## MgZnSSe (Pmm2)
PET-OMat-S (machine-learned potential) results
volume: 23.4 Å³/atom

## La2TiMoN4 (P-6m2, No. 187)
LAK results
volume: 13.4 Å³/atom

## anti-Ruddlesden-Popper Ca4Sb2O (I4/mmm)
CHGNet 0.3.0 (machine-learned potential) results
volume: 25.6 Å³/atom
experimental value: volume 25.53 Å³/atom (diffraction)

## ordered Ba0.5Sr0.5ZrO3 (P4/mmm, No. 123)
GGA-PBEsol results
volume: 14.4 Å³/atom

## InVSi2O6 (C2/c, No. 15)
PBE+U results
volume: 12.3 Å³/atom

## niobium carbide (NbC) (P63/mmc, No. 194)
GGA-PBEsol results
volume: 11.2 Å³/atom
experimental value: NbC (Fm-3m): volume 11.16 Å³/atom (diffraction)

## Co3Ag3Al2 (Fmmm, No. 69)
MACE-MPA-0 (machine-learned potential) results
volume: 14.3 Å³/atom

## ordered Ga0.25Al0.75As (Amm2, No. 38), biaxially strained by -2.4% in the (100) plane
GFN1-xTB (tight binding) results
volume: 21.6 Å³/atom